Task: estimate the SevenNet-0 (machine-learned potential) result for orthorhombic InGa3As3Sb (Amm2, no. 38) (+3% shear deformation between [010] and [100]) (remark: without LO-TO splitting).
Answer: ω_max(Γ) 210 cm⁻¹

Task: estimate the PBEsol result for rhombohedral SiGe (R-3m, no. 166) (biaxial ε∥ = +0.5%, (0001) plane) (remark: without LO-TO splitting).
Answer: ω_max(Γ) 467 cm⁻¹
In the lab, Si0.5Ge0.5 (diamond-type random alloy, Fd-3m) shows a highest zone-centre phonon of 490 cm⁻¹ (film, 300 K, Raman scattering).

Task: estimate the PET-MAD-S 1.6 (machine-learned potential) result for tetragonal MgCu2TiTe4 (I-4, no. 82) (remark: without LO-TO splitting).
Answer: ω_max(Γ) 267 cm⁻¹

Q: What does optB88-vdW give for GaBN2 (P3m1) (remark: without LO-TO splitting)?
A: The ω_max(Γ) is 1028 cm⁻¹.

Task: estimate the PET-MAD-S 1.6 (machine-learned potential) result for monoclinic Pb2SSe (P2/m, no. 10) (remark: without LO-TO splitting).
Answer: ω_max(Γ) 201 cm⁻¹

Task: estimate the PET-OMat-S (machine-learned potential) result for orthorhombic ScHf2Zr (Pmm2, no. 25) (remark: without LO-TO splitting).
Answer: ω_max(Γ) 199 cm⁻¹

Task: estimate the LDA result for CdI2-type magnesium bromide (biaxial ε∥ = -0.5%, (0001) plane) (remark: doubtful; without LO-TO splitting).
Answer: ω_max(Γ) 321 cm⁻¹

Task: estimate the SCAN result for rhombohedral GeSi3 (R3m, no. 160) (remark: without LO-TO splitting).
Answer: ω_max(Γ) 504 cm⁻¹
Experiment gives Si0.75Ge0.25 (diamond-type random alloy, Fd-3m) a highest zone-centre phonon of 502 cm⁻¹ (film, 300 K, Raman scattering).

Task: estimate the r2SCAN result for wurtzite gallium phosphide (remark: without LO-TO splitting).
Answer: ω_max(Γ) 375 cm⁻¹
Experiment gives GaP (F-43m) a highest zone-centre phonon of 366 cm⁻¹ (300 K, infrared reflectivity).

Task: estimate the vdW-DF-cx result for orthorhombic InGaAlSb3 (Imm2, no. 44) (remark: without LO-TO splitting).
Answer: ω_max(Γ) 316 cm⁻¹

Q: What does MACE-MPA-0 (machine-learned potential) give for MgZnO2 (Pmn21) (-2% uniaxial strain along [010]) (remark: without LO-TO splitting)?
A: The ω_max(Γ) is 522 cm⁻¹.

Task: estimate the LDA result for AgAlO2 (P3m1) (on the lattice of AgGaO2) (remark: without LO-TO splitting).
Answer: ω_max(Γ) 865 cm⁻¹
In the lab, unstrained AgAlO2 (3-layer polytype, R-3m) shows a highest zone-centre phonon of 711 cm⁻¹ (powder, Raman).